NaRb$_3$S$_2$ (space group P$\bar{4}$m2)
functional: r²SCAN
volume: 36 Å³ per atom

AlB2-type MoB$_2$, under biaxial strain of +1.5% in the (11$\bar{2}$0) plane
functional: HSE06
volume: 9 Å³ per atom
experiment: unstrained MoB2 (P6/mmm): volume = 8.27 Å³/atom (diffraction)

PdCo$_3$Ge$_4$ (space group C2/m)
functional: r2SCAN+rVV10
volume: 14 Å³ per atom

Mg3Sc2Co2 (space group C2/m), -2.4% uniaxial strain along [001]
functional: PBEsol
volume: 18 Å³ per atom

cubic PbVO3 (space group Pm-3m)
functional: MACE-MPA-0 (machine-learned potential)
volume: 12 Å³ per atom
experiment: PbVO3 (P4mm): volume = 13.49 Å³/atom (293 K, diffraction)

Al$_3$Sc$_4$Ge (space group Pmm2)
functional: PBEsol
volume: 20 Å³ per atom

PbCa$_2$SrTe$_4$ (space group P2/m)
functional: HSE06
volume: 34 Å³ per atom

Ge2TeSe (space group P4/mmm)
functional: LDA
volume: 23 Å³ per atom